At the GGA-PBEsol level, an ordered TiSi0.5Ge0.5(010) slab (P-6m2) (slab thickness = 3.5 Å) shows a specific surface energy of 1.6 J m⁻².

According to GGA-PBE, a β-tin nitride(0001) slab (slab thickness = 3.5 Å) has an ionization energy of 6.1 eV. In experiments on Sn3N4 (Fd-3m), the ionisation energy is 5.9 eV (film).

At the GGA-PBE level, the (001) surface of Ta3N5 (Cmcm) (5.2 Å film) shows an electron affinity χ of 4.4 eV.

At the HSE06@PBE level, an ordered Ga0.5Al0.5P(11-20) slab (P3m1) (slab thickness = 9.6 Å) shows an electron affinity χ of 3.7 eV.

At the DFT-LDA level, an ultrathin sheet of Janus PtSSe (P3m1) (5 ML) shows an electronic DOS in a window of about ±0.2 eV centered on the Fermi energy of 0.169 states/eV per atom.

According to vdW-DF-cx, a (11-20)-oriented film of aluminum nitride (AlN) (thickness ~8 Å, Sc replacing the outermost Al atoms) has an ionization energy of 3.5 eV.

At the GGA-PBE level, AgAl (R-3m) shows a V/N of 17 A^3/atom.

According to PET-MAD-S 1.6 (machine-learned potential), ZnSiN2 (P3m1) has a lowest ω_opt(Γ) (< 0 if imaginary) of 180.6 cm-1.

At the GGA-PBE level, a neutral vacant I site in La2Al2I (P6_3/mmc) (30 atoms/cell) shows an electronic DOS in a window of about ±0.4 eV centered on the Fermi energy of 0.550 states/eV per atom.

According to SevenNet-l3i5 (machine-learned potential), Bi6Te5Se (P3m1) (remark: doubtful: it includes the strain energy of another functional's geometry) has an E_form of -0.2 eV atom⁻¹.

At the GGA-PBE level, a rock-salt ytterbium monosulfide(001) slab (Fm-3m) (slab thickness = 14.1 Å) shows a theoretical band gap of 0.0 eV. Experimentally, bulk YbS (Fm-3m) has a band gap of 1.0 eV (approximate value).

At the PBE+D3 level, a substitutional Ga impurity at the Sn site (next to 6 S) in ordered SnS1.5Se0.5 (P3m1) (1-in-8 doping, with +1% equibiaxial strain parallel to (0001)) shows a theoretical widest band gap in the vicinity of the Fermi level of 0.439 eV and a theoretical HOMO-LUMO gap of 0.000 eV.

According to DFT-LDA, Zr3Si3N8 (R-3m) has an electronic DOS in a window of about ±0.4 eV centered on the Fermi energy of 0.088 states/eV per atom.

According to GGA-PBE, a Ge3C(11-20) slab (P6_3mc) (slab thickness = 7.3 Å) has an ionization energy of 4.3 eV.

At the HSE06@PBE level, a substitutional Li impurity at the Na site in ilmenite sodium bismuthate (on 1 of 6 sublattice sites) shows a theoretical widest band gap in the vicinity of the Fermi level of 2.283 eV and a theoretical HOMO-LUMO gap of 2.283 eV. Experiment gives undoped NaBiO3 (R-3) a band gap of 2.62 eV.

At the PBE+D3(BJ) level, an ultrathin sheet of ordered W0.5Mo0.5O2 (Cm) (thickness 1 layer) shows a theoretical Eg (direct) of 1.749 eV.